ordered Sn0.5Ge1.5SiN4 (Pm) by HSE06 -> computed Eg^dir 3.455 eV
InTi2C (P63/mmc), external pressure of 6 GPa by CHGNet 0.3.0 (machine-learned potential) -> atomic volume 15 Å³/atom
rock salt SrTe by PBE -> atomic volume 38 Å³/atom
In2MgLi (F-43m) by optB88-vdW -> atomic volume 23 Å³/atom
white tin (Sn), (001)-plane biaxial strain: +3% by GFN1-xTB (tight binding) -> atomic volume 23 Å³/atom; vs expt.: unstrained Sn (I41/amd): volume 27.05 Å³/atom (diffraction)
PtTi2ZrSi4 (Pm), (001)-plane biaxial strain: -1.5% by PBEsol -> d_max from Pt to its first coordination shell 2.983 Å, relative change in the (001) interplanar spacing 3.132 %
HfSTe, sheet, +0.5% biaxial strain in its plane by WC (remark: doubtful) -> D(E) averaged from about 0.2 eV below to about 0.2 eV above EF 0.172 states/eV per atom
h-BN, uniaxially strained by -2% along [11-20] by PBE0@PBE (remark: doubtful: the step to a band edge, which was taken from another method's bands, may not hold here) -> computed Eg^dir 5.611 eV; vs expt.: BN (hexagonal (layered), P63/mmc): smallest direct gap 6.42 eV (film, 300 K, photocurrent excitation spectroscopy)